Calculated properties

Within rev-vdW-DF2, Mg4Ta2Pd3Ir3 (space group P4/mmm) is found to have an enthalpy of formation of -0.52 eV per atom.
Within EAM (force field), Co5AgCu (space group I4mm) is found to have an atomic volume of 12.2 Å³/atom.
GaAlNBi (space group P3m1) was studied in HSE06 hybrid DFT, where its density of states within about 0.2 eV of the Fermi energy equals 0.223 states/eV per atom.
BaSr3Pd (space group I4mm) was studied in r2SCAN meta-GGA, where its enthalpy of formation equals -0.30 eV per atom.
Within DFT (PBEsol), LuCr2AlO6 (space group R3) is found to have a shear modulus (VRH average) of 96.41 GPa, an E_VRH of 250.9 GPa, an elastic constant C11 of 351.4 GPa, an elastic constant C12 of 172.9 GPa, an elastic constant C13 of 145.3 GPa and an elastic constant C33 of 283.8 GPa.
Within MS2, La2Ni3 (space group Cmce) (+2% uniaxial strain along [001]) is found to have a density of states within about 0.2 eV of the Fermi energy of 0.795 states/eV per atom.
Within r2SCAN-L, SrCd2YTe4 (space group Cmmm) (remark: doubtful: it includes the strain energy of another functional's geometry) is found to have a relative energy vs. P2/m ordering of -64.24 meV/atom.
KAgCrO4 (space group I-4) was studied in DFT (PBEsol), where its conduction-band effective mass equals 1.38 m_0.
Pb2ZnF6 (space group I4/mmm) was studied in HSE06 hybrid DFT, where its calculated minimum direct band gap equals 6.080 eV and its median optical transition energy E_med equals 9.654 eV.
In experiments on VTe2 (C2/m), the volume is 24.47 Å³/atom (diffraction). 1T-VTe2 (space group P-3m1) was studied in rev-vdW-DF2, where its atomic volume equals 24.7 Å³/atom.
Within DFT-LDA, Al4GaNP4 (space group Imm2) (-1% uniaxial strain along [001]) is found to have a conduction-band effective mass of 0.20 m_0.
SnZnSeTe (space group P63mc) was studied in HSE06 hybrid DFT, where its calculated Eg equals 1.01 eV.
Within MS-PBEl, Ga2SbAs (space group Pmn21) (remark: doubtful: it includes the strain energy of another functional's geometry) is found to have a relative energy vs. P3m1 ordering of -8.994 meV/atom.
Within SOGGA, InCrFBrCl (space group Pmm2) (spins alternating (001) planes) (remark: doubtful: it includes the strain energy of another functional's geometry) is found to have a total energy with respect to the ferromagnetically initialized calculation of 113.8 meV per Cr atom.
Within r2SCAN meta-GGA, CaSnCl6 (space group R-3) is found to have a bulk modulus B0 of 23 GPa.
Within DFT (PBEsol), Cu2Al3 (space group I4/mmm) is found to have a calculated Eg of 0.00 eV.